Simulation summary

Zr₂CoGe₂ (space group C2/m) / r2SCAN meta-GGA / formation enthalpy -0.8 eV per atom
MgMnF₅ (space group C2/c) / r2SCAN+U / largest site-resolved magnetic moment 3.26 μ_B / saturation magnetisation μ_0M_s 0.00 T / FM stabilisation energy against the most favourable competing order -1 meV per magnetic atom
anti-K2NiF4-type Ca₄Bi₂O (001) surface / r2SCAN+rVV10 / VBM depth below vacuum 3.8 eV
ZrRh3Ge2 (space group P63/mmc) / r2SCAN meta-GGA / volume 15 Å³ per atom
SrPd₂Pb₂ (space group P4/nmm) / r2SCAN meta-GGA / computed energy gap 0.0 eV
Y2Ni2Ga7Ge (space group I4mm) / r2SCAN meta-GGA / compression modulus 94 GPa
Cu3MoTe4 (space group P-43m) / r2SCAN+rVV10 / volume 25 Å³ per atom
Sb₂SiTe₄ (space group R3̄m) / r2SCAN+D4 / shear modulus μ 23 GPa / Young's modulus 56 GPa
Ni₅O₄(AsO₄)₂ (space group C2/m) / r2SCAN meta-GGA / volume 11 Å³ per atom
HfCuSiAs (111) surface (space group P4/nmm) / r2SCAN meta-GGA / work function 4.4 eV
K2AlH4F (space group P4/mmm) / r2SCAN meta-GGA / compression modulus 24 GPa
Ba₂ZnSe₃ (space group Pnma) / r2SCAN+rVV10 / computed energy gap 2.1 eV
TiRu₅Si₄ (space group P4/mmm) / r2SCAN meta-GGA / magnetic moment 0.0 μB/atom
Fe₂ReAl (space group Fm3̄m) / r2SCAN meta-GGA / largest site-resolved magnetic moment 2.43 μ_B / saturation magnetisation μ_0M_s 0.00 T / abs(P(EF)) 0.00 % / FM stabilisation energy against the most favourable competing order -246 meV per magnetic atom
ordered ZnSnSb₀.₅P₁.₅ (110) surface (space group C2) / r2SCAN+rVV10 (remark: may be polar) / surface energy per unit area 0.8 J/m²
V₄C₃ (space group Cmmm) / r2SCAN meta-GGA / magnetic moment 0.0 μB/atom
HgZn₂SeS₂ (310) surface (space group Cmc2₁) / r2SCAN+rVV10 / surface energy per unit area 0.5 J/m²
ordered Hf₀.₂₅Ti₀.₇₅N (space group Cmmm), double counting: fixed, bands: pbesol, kelvin: 600 / PBEsol+DMFT at 600 K with a fixed double counting / magnetic-ion share of the DMFT DOS at the gap edge where that share is smaller (0 if gapless or if a wide band sets the gap) 0.00 %
AgAl3As2Te2 (space group P-4m2) / a fit to the RPA's screening (on r2SCAN's bands) / inverse screening length μ 1.17 Å⁻¹
LuAuIn (space group P6̄2m) / r2SCAN meta-GGA / compression modulus 99 GPa
Li₂GeVO₅ (space group P4/nmm) / r2SCAN meta-GGA (remark: the magnetic order is undecided) / largest site-resolved magnetic moment 0.70 μ_B / saturation magnetisation μ_0M_s 0.00 T / FM stabilisation energy against the most favourable competing order 0.0 meV per magnetic atom
BaGa₂GeS₆ (space group P1), non-spin-polarized / HSE06 hybrid DFT / computed energy gap 3.5 eV [experiment: BaGa2GeS6 (alloy, R3): band gap 3.23 eV]
half-Heusler ZrRhSb / r2SCANh / magnetic moment 0.0 μB/atom
Sr₂CdAs₂ (space group Cmc2₁) / HSE06 hybrid DFT / formation enthalpy -1.1 eV per atom